Simulation summary

| Crystal | Space group | Case | expt. | Functional | Remark | Result |
|---|---|---|---|---|---|---|
| MgZr3N | Pm-3m | - | - | WC | - | density of states within about 0.2 eV of the Fermi level 0.482 states/eV per atom |
| CuO3Sr2 | Immm | - | - | optB88-vdW | - | density of states within about 0.2 eV of the Fermi level 0.120 states/eV per atom |
| ZrW2Mo2C5 | P3m1 | - | - | HISS | - | density of states within about 0.2 eV of the Fermi level 0.283 states/eV per atom |
| HfSSc | P4/nmm | - | - | r²SCAN | - | density of states within about 0.2 eV of the Fermi level 0.662 states/eV per atom; Drude plasma energy (mean over directions) 3.665 eV; Drude plasma energy (in the basal plane) 4.100 eV; Drude plasma energy (along c) 2.586 eV; resistivity times mean free path, ρλ (mean over directions) 15.63 10⁻¹⁶ Ω m²; resistivity times mean free path, ρλ (in the basal plane) 13.12 10⁻¹⁶ Ω m² |
| beta-ErH2 | Fm-3m | -2% biaxial strain in the (110) plane | unstrained ErH2 (Fm-3m): ordered moment = 2.75 μB (powder, for Er, 166Er Mössbauer hyperfine field) | r²SCAN | - | density of states within about 0.2 eV of the Fermi level 0.661 states/eV per atom; mean Fermi velocity 2.053 10⁵ m/s; spin polarisation near the Fermi level -68.23 %; largest spin moment on one atom 2.807 μB; energy relative to the unstrained cell -197.9 meV/atom; mean in-plane stress, positive in tension -3.213 GPa |
| CHfN3V3 | Amm2 | on the lattice of HfNb3CN3 | - | r²SCAN | - | density of states within about 0.2 eV of the Fermi level 0.381 states/eV per atom |
| MgCd2Sn | P4/mmm | on the lattice of MgAg2Sn | - | rSCAN | - | density of states within about 0.2 eV of the Fermi level 0.308 states/eV per atom; mean Fermi velocity 13.07 10⁵ m/s |
| COTi4 | P2/m | - | - | GGA-PBEsol | - | density of states within about 0.2 eV of the Fermi level 0.918 states/eV per atom |
| ordered Sn0.2Ge0.4Si0.4 | Imm2 | - | - | LDA | - | density of states within about 0.2 eV of the Fermi level 0.032 states/eV per atom |
| Pt2Ti | I4/mmm | - | - | r²SCAN | - | density of states within about 0.2 eV of the Fermi level 0.645 states/eV per atom; mean Fermi velocity 3.246 10⁵ m/s; Drude plasma energy (mean over directions) 4.661 eV; Drude plasma energy (in the basal plane) 5.194 eV; Drude plasma energy (along c) 3.349 eV; resistivity times mean free path, ρλ (mean over directions) 11.95 10⁻¹⁶ Ω m² |
| CuPd2Sn4 | R-3m | - | - | HSEsol | - | density of states within about 0.2 eV of the Fermi level 0.283 states/eV per atom |
| Sn4Te3Se | C2 | - | - | r²SCAN | - | density of states within about 0.2 eV of the Fermi level 0.234 states/eV per atom |
| Ag3Cu3Mo2 | Amm2 | on the lattice of Mo2Ru3Ag3 | - | AM05 | - | density of states within about 0.2 eV of the Fermi level 0.942 states/eV per atom |
| As3BN4 | P-43m | on the lattice of In3BN4 | - | SOGGA | - | density of states within about 0.2 eV of the Fermi level 0.563 states/eV per atom |
| CuGaSe2 | P3m1 | - | - | LDA | - | density of states within about 0.2 eV of the Fermi level 0.179 states/eV per atom; mean Fermi velocity 2.851 10⁵ m/s |
| SnSiGe2 | R3m | - | - | rev-vdW-DF2 | - | density of states within about 0.2 eV of the Fermi level 0.063 states/eV per atom |
| NScTi2 | Cmmm | - | - | LDA | - | density of states within about 0.2 eV of the Fermi level 0.845 states/eV per atom; mean Fermi velocity 2.734 10⁵ m/s |
| Ag2RuSc3 | P4/mmm | on the lattice of Sc3RuPt2 | - | vdW-DF2 | - | density of states within about 0.2 eV of the Fermi level 0.710 states/eV per atom |
| Ge2LaPt2Ti | P-3m1 | - | - | r²SCAN | - | density of states within about 0.2 eV of the Fermi level 0.605 states/eV per atom; Drude plasma energy (mean over directions) 3.350 eV; Drude plasma energy (in the basal plane) 3.208 eV; Drude plasma energy (along c) 3.617 eV; resistivity times mean free path, ρλ (mean over directions) 19.01 10⁻¹⁶ Ω m²; resistivity times mean free path, ρλ (in the basal plane) 21.29 10⁻¹⁶ Ω m² |
| W3Ta | P4/mmm | - | - | HSE | - | density of states within about 0.2 eV of the Fermi level 0.282 states/eV per atom; mean Fermi velocity 9.039 10⁵ m/s |
| Fe2Mn3 | P4/mmm | - | - | r²SCAN | doubtful: it relaxed to a cell whose proportions differ from the given one's by over 8% | density of states within about 0.2 eV of the Fermi level 0.786 states/eV per atom; spin polarisation near the Fermi level -55.36 %; elastic constant C11 122.3 GPa; elastic constant C12 132.3 GPa; elastic constant C13 74.07 GPa; elastic constant C33 180.7 GPa |
| C2Nb2Zr | R-3m | - | - | HSE | - | density of states within about 0.2 eV of the Fermi level 0.203 states/eV per atom |
| CuNiTaZn | F-43m | - | - | r²SCAN+rVV10 | - | density of states within about 0.2 eV of the Fermi level 0.365 states/eV per atom; mean Fermi velocity 3.864 10⁵ m/s |
| B4VZr | Immm | on the lattice of TaVB4 | - | optB88-vdW | - | density of states within about 0.2 eV of the Fermi level 0.327 states/eV per atom |